{"compound": "Ga₈Se₅S₃", "space_group": "P3m1", "method": "MACE-MPA-0+D3(BJ) (machine-learned potential)", "elastic stiffness constant C44 [GPa]": 11.61, "Poisson's ratio (Voigt–Reuss–Hill average)": 0.253}
{"compound": "HgZnSeTe", "space_group": "P3m1", "method": "PET-OMAD-S (machine-learned potential)", "elastic stiffness constant C44 [GPa]": 14.98, "Poisson's ratio (Voigt–Reuss–Hill average)": 0.338, "longitudinal wave speed cL in a polycrystal [km s⁻¹]": 3.236, "vt (polycrystal) [km s⁻¹]": 1.600, "ΘD (elastic) [K]": 175.5}
{"compound": "CaCoNiAs₂", "space_group": "I4̄m2", "method": "MACE-MPA-0 (machine-learned potential)", "elastic stiffness constant C44 [GPa]": 29.27}
{"compound": "wurtzite GaP", "space_group": "P63mc", "experimental value": "GaP (F-43m): Poisson's ratio = 0.244 (isotropic average of measured elastic constants), longitudinal speed of sound = 6.32 km/s (298 K), transverse speed of sound = 3.75 km/s; GaP (zincblende, F-43m): Debye temperature = 450 K (0 K)", "method": "MACE-MPA-0 (machine-learned potential)", "elastic stiffness constant C44 [GPa]": 35.96, "Poisson's ratio (Voigt–Reuss–Hill average)": 0.279, "longitudinal wave speed cL in a polycrystal [km s⁻¹]": 5.870, "vt (polycrystal) [km s⁻¹]": 3.252, "ΘD (elastic) [K]": 391.0}